- Pb3ZrTi2O9 [No. 8]: MACE-MPA-0+D3(BJ) (machine-learned potential) volume 13.5 Å³ per atom
- In2Al2AsPSb2 [Pmm2], -4.5% uniaxial strain along [100]: PET-MAD-S 1.6 (machine-learned potential) energy relative to the unstrained cell 12.81 meV/atom, uniaxial stress, positive in tension -3.172 GPa
- Mn3RhN [No. 221], +1.2% biaxial strain in the (001) plane: r²SCAN (remark: doubtful) density of states within about 0.2 eV of the Fermi level 1.310 states/eV per atom
- C15 Au2Na: revPBE volume 21.7 Å³ per atom [experimental value: volume 20.16 Å³/atom (diffraction)]
- ScAlN2 [R3m], +1.5% biaxial strain in the (10-10) plane: PW91 mean electronic relative permittivity 5.943, long-wavelength refractive index (mean over directions) 2.438
- HfZrSe2Te2, sheet: GGA-PBE (remark: doubtful) density of states within about 0.2 eV of the Fermi level 0.136 states/eV per atom
- Mn2Fe3 [No. 69], -3.6% biaxial strain in the (001) plane: optB88-vdW density of states within about 0.2 eV of the Fermi level 1.215 states/eV per atom, spin polarisation near the Fermi level 31.19 %, largest spin moment on one atom 1.983 μB
- ScAlO3 (scandium aluminate) [No. 161], +2% uniaxial strain along [1-100]: SCAN hole mass (harmonic mean over directions) 1.070 m_e
- IrO2 (iridium oxide) [No. 136]: r²SCAN volume 10.8 Å³ per atom [experimental value: volume 10.68 Å³/atom (diffraction)]
- zinc-blende beryllium selenide: PBE+D3 (remark: doubtful: it includes the strain energy of another functional's geometry) energy relative to the wurtzite structure -4.54 meV/atom
- K2LiVS4 [No. 70], +2% biaxial strain in the (001) plane: GGA-PBEsol volume 25.6 Å³ per atom
- W4S7Se [No. 156], at 0.5 GPa: GFN1-xTB (tight binding) mean electron effective mass 0.61 electron masses